First-principles data

* YReNi4 (space group F-43m): HSE calculated band gap Eg 0.0 eV
* In2LaNaI6 (space group No. 146): LDA+U calculated band gap Eg 2.3 eV
* ordered In0.5Al0.5S (space group No. 140): OFR2 N(E) within ~0.2 eV of EF 0.044 states/eV per atom
* Ni4Pd3 (space group No. 44), non-spin-polarized: r2SCAN-L (remark: doubtful: it includes the strain energy of another functional's geometry) energy with respect to the ferromagnetically initialized state 102.7 meV per Ni atom
* AuCs5O2Te (space group No. 123): GGA-PBEsol (remark: doubtful) reciprocal of the direction-averaged inverse hole effective mass 1.665 m_e
* Ga2In (space group No. 139), (001)-plane biaxial strain: +3%: HSE calculated band gap Eg 0.0 eV
* Tl2PdF6 (space group No. 164): BEEF-vdW average volume per atom 19 Å^3/atom
* ZnCuP2O7 (space group No. 5): AK13 highest spin magnetic moment among all atomic sites 0.717 μ_B
* ordered Cd0.75Hg0.25Te (space group No. 221): GGA-PBEsol formation energy per atom -0.2 eV per atom
* ordered Cs2RbSb0.5P0.5 (space group No. 187): GGA-PBEsol ρ 3.821 g/cm3, average nearest-neighbor distance ⟨dNN⟩ 3.616 Å, lattice constant a 6.149 Å, cell parameter along the c axis 11.35 Å, average distance from the Rb site to its 3 nearest neighbors 3.550 Å
* MoCu (space group Pmma): GGA-PBEsol N(E) within ~0.2 eV of EF 0.744 states/eV per atom, average Fermi velocity 3.975 10⁵ m/s
* IrSrBaO4 (space group No. 65): r²SCAN ρ 7.760 g/cm3, average nearest-neighbor distance ⟨dNN⟩ 2.173 Å, lattice constant a 5.633 Å, lattice constant b 12.99 Å, cell parameter along the c axis 5.627 Å
* Rb2ZnSnTe4 (space group I-42m), -1.5% uniaxial strain along [001]: HSE lattice constant a 8.976 Å, cell parameter along the c axis 7.149 Å, ρ 4.990 g/cm3, average nearest-neighbor distance ⟨dNN⟩ 2.939 Å, min. Sn–1NN distance 2.760 Å, distance from Sn to its farthest first-shell neighbor 2.760 Å
* AlMn6Ge (space group No. 187): r²SCAN (remark: not the ground state) elastic constant C13 8.06 GPa, elastic constant C33 178.0 GPa, elastic constant C44 72.57 GPa, highest spin magnetic moment among all atomic sites 3.564 μ_B, Poisson's ratio (Voigt–Reuss–Hill average) 0.070, longitudinal sound speed in the polycrystalline material 4.815 km s⁻¹
* BiCoLa4Sb (space group No. 38), +1.5% [100] uniaxial strain: r2SCAN+rVV10 average volume per atom 30 Å^3/atom
* ordered Si0.5Ge0.5S2 (space group No. 82): HSE lattice constant a 5.648 Å, cell parameter along the c axis 8.829 Å, ρ 2.700 g/cm3, average nearest-neighbor distance ⟨dNN⟩ 2.144 Å
* SnNi2V (space group No. 11): r²SCAN average volume per atom 14 Å^3/atom; vs measured: SnNi2V (Fm-3m): volume = 13.74 Å³/atom (diffraction)
* Bi2Se5 (space group C2/m): HSE06+D3(BJ) calculated band gap Eg 1.0 eV
* VMnLi4P3O12 (space group No. 1): PBEsol+SOC highest spin magnetic moment among all atomic sites 4.480 μ_B, magnitude of the largest atomic orbital magnetic moment 0.121 μ_B
* CuPt5 (space group No. 189): r2SCAN+SOC (remark: doubtful: it includes the strain energy of another functional's geometry) formation energy per atom 0.0 eV per atom
* InP3N4 (space group No. 8): r²SCAN (remark: doubtful: it relaxed to a cell whose proportions differ from the given one's by over 8%) N(E) within ~0.2 eV of EF 0.131 states/eV per atom
* In2MgGeN4 (space group No. 121): PET-OMat-S (machine-learned potential) (remark: without LO-TO splitting) highest optical phonon frequency at Γ 648 cm-1
* Ga3PAs2 (space group No. 12), C2/m configuration, 50% heteroatomic pairs: PET-OMat-S (machine-learned potential) formation energy per atom 0.0 eV per atom
* AlGa2PAs2 (space group No. 44), (010)-plane biaxial strain: -1%: GGA-PBEsol lattice constant a 3.921 Å, lattice constant b 3.985 Å, cell parameter along the c axis 16.57 Å, ρ 4.453 g/cm3, average nearest-neighbor distance ⟨dNN⟩ 2.399 Å, min. P–1NN distance 2.369 Å
* Ag8SbP2 (space group C2/m): PET-OMat-S (machine-learned potential) lowest optical-branch frequency at the BZ center (negative for an imaginary mode) 14.21 cm-1
* SnAg2PbS4 (space group No. 23), lattice parameters set to CaAg2SnS4 values: GGA-PBEsol calculated band gap Eg 0.2 eV
* Al2In3N2Sb3 (space group No. 160): r²SCAN formation energy per atom 0.0 eV per atom
* Ni2CoNb3Si3 (space group No. 156), lattice parameters set to V3CoNi2Si3 values: r²SCAN average nearest-neighbor distance ⟨dNN⟩ 2.288 Å, average distance from the Nb site to its 10 nearest neighbors 2.671 Å
* ordered NiBr0.5Cl1.5 (space group No. 2), P-1 configuration, 50% heteroatomic pairs: MS1 CBM effective mass 1.25 m_e
* ordered Ba2Ir2GaSi0.5Ge0.5 (space group No. 107), lattice parameters set to Ca4Ir4Ga2SiGe values: GGA-PBEsol N(E) within ~0.4 eV of EF 0.520 states/eV per atom
* MgCl2, atomically thin sheet: LDA calculated band gap Eg 6.0 eV
* FeAu4PdSb (space group P4/mmm): r²SCAN (remark: not the ground state) ρ 13.58 g/cm3, average nearest-neighbor distance ⟨dNN⟩ 2.831 Å, lattice constant a 3.983 Å, cell parameter along the c axis 8.264 Å, average distance from the Au site to its 10 nearest neighbors 2.839 Å